crystal, symmetry, system, expt., method, remark, result
Nb5CN4, P-6m2, -, -, r²SCAN, -, phonon-limited basal-plane resistivity at 300 K 17.37 uOhm cm; ρ_ph(300 K) along c 60.80 uOhm cm; electron-phonon coupling strength λ 0.223; electronic mean free path at T = 300 K 10.11 nm
BaLaSn2O6, Fm-3m, -, -, SevenNet-l3i5 (machine-learned potential), -, polycrystalline longitudinal sound velocity 5.944 km/s; isotropic aggregate V_S 3.343 km/s; θ_D^el 450.6 K
In2Ga4PAs5, Pmm2, -, -, PBEsol, without LO-TO splitting, highest optical phonon frequency at Γ 354 cm-1
ordered BaGe0.5Si0.5N2, I-4, -, -, BLYP+D3(BJ), -, theoretical band-gap energy 2.4 eV
SnPb3Ge4, P3m1, -, -, r2SCAN+rVV10, -, formation enthalpy 0.2 eV per atom
zincblende gallium nitride, F-43m, biaxially strained by +3% in the (110) plane, unstrained GaN (P63mc): volume = 11.52 Å³/atom (diffraction), PBEsol, -, mean atomic volume 12 Å³/atom
KGaGeSeS3, P1, -, -, PBEsol, -, m_h* (harmonic average over directions) 1.874 mₑ; arithmetic mean of the Voigt and Reuss shear moduli 11.99 GPa; polycrystalline Young's modulus (Hill) 30.34 GPa; largest normal-mode wavenumber at the simulation cell's Brillouin-zone center 379.2 cm-1; excess enthalpy over a mechanical mixture of I-4 KGaGeS4 and I-4 KGaGeSe4 2.511 meV atom⁻¹; ν (Hill average) 0.266
RhSb, P6_3/mmc, -, -, r²SCAN, without LO-TO splitting, highest optical phonon frequency at Γ 239 cm-1
AlZr2Sn, I4/mmm, -, -, MACE-MPA-0 (machine-learned potential), -, mean atomic volume 21 Å³/atom
LaYFe2Ge2Si4, Amm2, with the lattice vectors of LaYRu2Ge2Si4, -, GAM, -, density of states within about 0.2 eV of the Fermi energy 0.467 states/eV per atom
gallium oxide (Ga2O3), Pnma, -, "Ga2O3 (β, C2/m): static permittivity = 10.2 (297 K, at 5 to 500 kHz)", PBEsol, -, ε(0) 9
Sc2Ag3, I4/mmm, -, -, PBEsol, -, mean atomic volume 19 Å³/atom
Mg3NBi, Pm-3m, under an applied pressure of 5 GPa, -, GAM, -, mean atomic volume 17 Å³/atom
Hf2Pd3Ag, P4mm, -, -, PET-OMat-S (machine-learned potential), -, mean atomic volume 18 Å³/atom
ordered Cd0.5Hg0.5Se, R3m, -, -, PET-MAD-S 1.6 (machine-learned potential), -, mean phonon thermal conductivity κ_ph at a temperature of 300 K 0.857 W/(m K); κ_L perpendicular to c at 300 K 0.938 W/(m K); phonon thermal conductivity along the c-axis at 300 K 0.695 W/(m K); isotropic average of the lattice thermal conductivity tensor at 300 K in the absence of isotopic disorder 0.861 W/(m K)
α-silicon nitride, P31c, biaxially strained by +4.5% in the (11-20) plane, "unstrained Si3N4 (P31c): optical gap = 5.6 eV (powder, diffuse reflectance edge)", HSE06, -, theoretical band-gap energy 5.8 eV